Computed values

In experiments on MgMn2O4 (I41/amd), the volume is 10.88 Å³/atom (diffraction). According to r2SCAN+U, MgMn2O4 (P21) has a volume of 10 Å³ per atom. Experimentally, C6H12N4O6 (P21/c) has a volume of 10.03 Å³/atom (294 K, diffraction). According to r2SCAN+rVV10, C₆H₁₂N₄O₆ (P2₁/c) has a volume of 9 Å³ per atom.